DFT results

CSi5 (space group P-6m2), under biaxial strain of -0.5% in the (0001) plane by PBEsol -> density of states within about 0.4 eV of the Fermi energy 0.159 states/eV per atom, E_strain 0.537 meV/atom, average in-plane stress (σxx + σyy)/2 (tensile > 0) -1.029 GPa
Tl2InSbS4 (space group P-42m) by PW91 (remark: doubtful: it includes the strain energy of another functional's geometry) -> formation enthalpy -0.24 eV per atom
Be2Ge (space group Fm-3m), under biaxial strain of +2.25% in the (110) plane by r2SCAN (remark: without LO-TO splitting) -> maximum zone-center phonon frequency (no LO-TO splitting) 369 cm^-1
AgSb2Au (space group Cmmm) by PBEsol (remark: doubtful: it includes the strain energy of another functional's geometry) -> formation enthalpy 0.20 eV per atom
half-Heusler MnPtSn, (111) plane strained biaxially by +2%, remaining dimensions unchanged by PBEsol -> density of states within about 0.2 eV of the Fermi energy 0.646 states/eV per atom, Fermi-surface average of vF 5.118 10⁵ m/s, DOS spin polarization near EF -24.24 %, largest local magnetic moment (spin contribution) 3.724 μB, E_strain 11.07 meV/atom, average in-plane stress (σxx + σyy)/2 (tensile > 0) 4.735 GPa [expt.: unstrained MnPtSn (cubic half-Heusler, F-43m): ordered moment = 3.52 μB (for Mn, 2 K, powder neutron diffraction)]
BaNiF4 (space group Cmc21), +1.5% uniaxial strain along [100], other dimensions held by LAK -> largest local magnetic moment (spin contribution) 1.785 μB [expt.: unstrained BaNiF4 (Cmc21): ordered moment = 1.96 μB (for Ni, 4.2 K, powder neutron diffraction)]
V3ReS4Se4 (space group P-6m2) by r²SCAN+rVV10 (remark: doubtful: it includes the strain energy of another functional's geometry) -> formation enthalpy -0.79 eV per atom
TaP (space group P-6m2), +2.4% biaxial strain in the (0001) plane, other dimensions held by r2SCAN (remark: without LO-TO splitting) -> maximum zone-center phonon frequency (no LO-TO splitting) 347 cm^-1 [expt.: unstrained TaP (I41md): highest zone-centre phonon = 411 cm⁻¹ (single crystal, Raman at room temperature)]
w-BN (space group P63mc), under biaxial strain of -3% in the (0001) plane by PET-MAD-S 1.6 (machine-learned potential) -> E_strain 37.01 meV/atom, average in-plane stress (σxx + σyy)/2 (tensile > 0) -35.91 GPa
KAuO2 (space group Cmcm), uniaxial ε_[001] = +2%, ε⊥ = 0 by PBE+D3 (remark: doubtful) -> directionally averaged hole effective mass (harmonic mean) 2.209 m_0
K4CdAs2 (space group R-3m) by PBEsol -> directionally averaged hole effective mass (harmonic mean) 1.876 m_0
SrCr2F8 (space group C2/m) by PBE+U -> formation enthalpy -3.14 eV per atom
WC-type NbN (space group P-6m2) by PBE -> K0 314 GPa [expt.: NbN (hexagonal epsilon, P63/mmc): bulk modulus = 373 GPa (ceramic, 300 K, ultrasonic measurements)]
Co3S4 (space group Fd-3m), +1% biaxial strain in the (001) plane by MACE-MPA-0 (machine-learned potential) -> volume 14.5 Å3/atom [expt.: unstrained Co3S4 (Fd-3m): volume = 14.91 Å³/atom (diffraction)]
CdAs (space group Pbca), under biaxial strain of +0.8% in the (001) plane by HSE06@PBE -> calculated direct gap Eg,dir 0.946 eV
argutite (GeO2), uniaxially strained by +0.75% along [001] by PBEsol (remark: without LO-TO splitting) -> maximum zone-center phonon frequency (no LO-TO splitting) 816 cm^-1 [expt.: unstrained GeO2 (rutile, P42/mnm): highest zone-centre phonon = 870 cm⁻¹ (single crystal, nonpolarized backscattering Raman)]
CdZn3S2Se2 (space group R3m), under biaxial strain of -1.2% in the (11-20) plane by HSE06 -> calculated band gap 2.41 eV
PbZrO3 (space group P4mm) by PBEsol -> a-axis lattice constant 4.114 Å, c lattice constant 4.251 Å, volumetric mass density 7.997 g/cm3, average nearest-neighbor distance 2.132 Å, minimum first-shell coordination distance d_min of Zr 1.972 Å, maximum distance from Zr to its first-shell neighbors 2.279 Å [expt.: PbZrO3 (Pbam): density = 8.3 g/cm³]
SnGe2N4 (space group R3m), +3.6% shear strain between [1-100] and [11-20] by PET-OMAD-S (machine-learned potential) -> E_strain 6.148 meV/atom, shear stress 4.968 GPa
Sn3Si (space group P-4m2) by AM05 -> calculated band gap 0.00 eV
SnO2 (space group P42/nmc) by PBE -> volumetric mass density 7.007 g/cm3, average nearest-neighbor distance 2.050 Å, a-axis lattice constant 3.598 Å, c lattice constant 5.519 Å, avg. NN distance at the Sn site (4 neighbors) 2.050 Å [expt.: SnO2 (cassiterite, P42/mnm): density = 6.99 g/cm³ (gem-quality mineral)]
RbAu4In2 (space group I4/mcm), uniaxially strained by -0.8% along [001] by r2SCAN -> a-axis lattice constant 9.026 Å, c lattice constant 8.199 Å, volumetric mass density 10.97 g/cm3, average nearest-neighbor distance 2.837 Å, minimum first-shell coordination distance d_min of In 2.747 Å, maximum distance from In to its first-shell neighbors 2.989 Å [expt.: unstrained RbAu4In2 (I4/mcm): a = 8.835, c = 8.274 Å (293 K, diffraction)]
MgZnSi4O10 (space group Amm2), on the lattice of MgZnGe4O10 by PBE -> average nearest-neighbor distance 1.864 Å, avg. NN distance at the Si site (6 neighbors) 1.923 Å
Hf2Zr3O10 (space group R-3m), at 2 GPa by SevenNet-0 (machine-learned potential) -> volume 11.1 Å3/atom
β-GaN, at 2 GPa by PBEsol -> mean high-frequency relative permittivity 5.877 [expt.: GaN (zinc blende, F-43m) at ambient pressure: electronic permittivity = 5.35 (single crystal, 300 K)]
Ca3Pb3Nb4S16 (space group C2/m) by HSE06@PBE -> calculated band gap 2.32 eV
RuSi2 (space group Fm-3m) by PBE -> volume 15.3 Å3/atom
PbCaSn2O6 (space group P4/mmm) by LDA -> volume 12.7 Å3/atom
In2Ga3AlSb6 (space group Cm) by PET-MAD-S 1.6 (machine-learned potential) -> formation enthalpy -0.21 eV per atom
Fe2CoNi (space group P-6m2) by SCAN -> net magnetic moment μ 1.94 Bohr magnetons per atom
Cs2PbZnBr6 (space group I4/m) by PBE+D3(BJ) -> calculated direct gap Eg,dir 2.363 eV
MoCrO5S (space group Pm), under biaxial strain of -1% in the (001) plane by HSEsol -> calculated direct gap Eg,dir 2.201 eV